DFT results

Calculations on the (111) surface plane of Cu3Au-type PtCu₃ (8.6 Å thick) with DFT (LDA) yield a work function of 5.4 eV.

Calculations on the (110) surface plane of CsCl-type FeCo (10.0 Å thick) with DFT-PBE yield a magnetic moment per atom of 2.3 μB per atom.

Calculations on B4 ZnO with SevenNet-0 (machine-learned potential) yield an enthalpy of formation of -1.5 eV per atom. As measured, it has a formation enthalpy of -350.46 kJ/mol (single crystal, 298.15 K, calorimetry).

Calculations on Pt6Si2Ge (P-6) with SevenNet-0 (machine-learned potential) (remark: doubtful: the cell and its end members may not have kept one structure) yield a formation energy referenced to the P6̄2m phases of Pt₂Ge and Pt₂Si of -12.20 meV/atom.

With DFT-PBE, we obtain for SiGe (R-3m) an enthalpy of formation of 0.0 eV per atom.

Calculations on Ga-site Zn in GaAl₃As₃Bi (R3m, no. 160) (site fraction 1/4) with DFT (LDA) (remark: doubtful: it includes the strain energy of another functional's geometry) yield an energy of substitution of 0.2 eV.

Calculations on a neutral Cr vacancy in CuCr2S4 (I41/amd) (28-atom cell, from the pure elements) with SevenNet-l3i5 (machine-learned potential) yield a defect formation energy of 3.8 eV.

Calculations on a neutral Li interstitial in SnSi₄C₅ (P3m1, no. 156) (cell size N_atoms = 30) with DFT-PBE yield a max. displacement of host atoms of 0.080 Å.

Calculations on a neutral Se vacancy (next to 2 Bi and 1 Sb) in BiSbSeTe2 (P1) (30-atom cell, from the pure elements) with DFT (LDA) yield a defect formation energy of 1.5 eV.

With DFT-PBEsol, we obtain for the (112̄0) surface plane of CuPt-ordered GaInP₂ (6.1 Å thick) an ionization potential of 5.3 eV.

Calculations on a two-dimensional crystal of BAs (P6₃/mmc, no. 194) (number of layers: 3) with rev-vdW-DF2 (remark: doubtful: the gap is so narrow that the bands may be crossed or inverted) yield a computed minimum direct band gap of 0.058 eV. When bulk BAs (zinc blende, F-43m) is measured, the smallest direct gap is 4.12 eV (300 K, spectroscopic ellipsometry).

With DFT-PBE, we obtain for the (100) surface plane of ZnHg₄Te₅ (Imm2, no. 44) (6.7 Å thick) (remark: doubtful: it includes the strain energy of another functional's geometry) a surface formation energy of 0.1 J/m^2.

With PBE+D3(BJ), we obtain for Hf-site Sn in TiHfS₂Se₂ (P3̄m1, no. 164) (site fraction 1/4) (remark: doubtful: the average over energy may be far from the value at the Fermi level itself, and can even change the other way) an electronic DOS in a window of about ±0.4 eV centered on the Fermi energy of 0.266 states/eV per atom.

Calculations on the (110) surface of MgZnO2 (P4/mmm) (8.6 Å film) with DFT-PBE yield a surface formation energy of 0.7 J/m^2.

With DFT-PBEsol, we obtain for the (010) surface plane of NbTiSi₄ (Amm2, no. 38) (7.1 Å thick) (remark: doubtful: it includes the strain energy of another functional's geometry) a surface formation energy of 2.1 J/m^2.

With MACE-MPA-0+D3(BJ) (machine-learned potential), we obtain for Pb₃Si₂GeCl₁₈ (R32, no. 155) an atomic volume of 31 Å3/atom.

With PBE+D3(BJ), we obtain for PtSn₂S₄Se₂ (P3m1, no. 156) an elastic modulus C33 of 29.97 GPa and an elastic modulus C44 of 14.34 GPa.

With HSE06@PBE, we obtain for tetragonal ZrOS a computed minimum direct band gap of 1.902 eV.

With DFT-r2SCAN, we obtain for BiGaSrBa₅O₂ (Pmm2, no. 25) an enthalpy of formation of -1.5 eV per atom.

With DFT-PBEsol, we obtain for a (11-20) film of AlBN2 (about 7 Å thick (on the ordered crystal's own axes)) a conduction band minimum below the vacuum level of 2.5 eV.

With DFT-PBEsol, we obtain for a neutral Co-on-Si antisite (next to 2 Co and 2 Ni) in NiCo₃Si₈ (Cmmm, no. 65) (cell size N_atoms = 24) an avg. 1NN radial relaxation around the defect (+ outward, − inward) of 0.015 Å and a max. displacement of host atoms of 0.043 Å.

With DFT-PBEsol, we obtain for the (110) surface plane of B2 AlCo (Pm3̄m, no. 221) (10.0 Å thick) a mean nearest-neighbour distance of 2.422 Å, a z_max − z_min of the slab's atomic positions of 8.226 Å and a min. internuclear distance of 2.380 Å.

With DFT (LDA), we obtain for InScN₂ (Pmmn, no. 59) an atomic volume of 12 Å3/atom.

Calculations on In₄ZnMgO₈ (F4̄3m, no. 216) with DFT (LDA) yield a Voigt–Reuss–Hill shear modulus of 63.08 GPa, a Young's modulus (Voigt–Reuss–Hill average) of 167.0 GPa, a maximum phonon frequency at Γ (simulation cell) of 595.7 cm^-1, a formation energy referenced to the Fd3̄m phases of MgIn₂O₄ and ZnIn₂O₄ of -0.984 meV/atom, a Poisson's ratio ν_H in the Hill approximation of 0.324 and a polycrystalline longitudinal sound velocity of 6.103 km s⁻¹.